Simulation summary

crystal  space group  observed  method  result
tetragonal Fe2B  -  ordered moment 1.9 μB (tetragonal CuAl2-type, for Fe)  DFT (r2SCAN)  spin contribution to the Fe magnetic moment 2.46 μB
K4Si23  Pm-3n  Debye temperature 577 K (type-I clathrate)  BEEF-vdW  longitudinal wave velocity v_l 7.66 km/s; transverse elastic wave velocity 4.68 km/s; Debye temperature 562 K
pyrite-type MnS2  -  volume 18.76 Å³/atom (diffraction)  OFR2  cell volume per atom 18 Å^3/atom
CaTe2O5  P21/c  volume 16.87 Å³/atom (293 K, diffraction)  DFT (r2SCAN)  cell volume per atom 17 Å^3/atom
wurtzite ZnS  -  a = 3.822, c = 6.26 Å (wurtzite, 300 K)  r²SCAN+rVV10  unit-cell parameter a 3.791 Å; unit-cell edge length c 6.223 Å
L21 Ru2VGe  -  -  r²SCAN+D3  unit-cell parameter a 5.956 Å
LBO (LiB3O5)  No. 33  a = 8.444, b = 7.378, c = 5.142 Å (293 K, diffraction, on the paper's own axes)  MS2  unit-cell parameter a 8.369 Å; b lattice parameter 7.325 Å; unit-cell edge length c 5.188 Å
orthorhombic perovskite TbScO3  -  volume 12.39 Å³/atom (diffraction)  B3LYP  cell volume per atom 13 Å^3/atom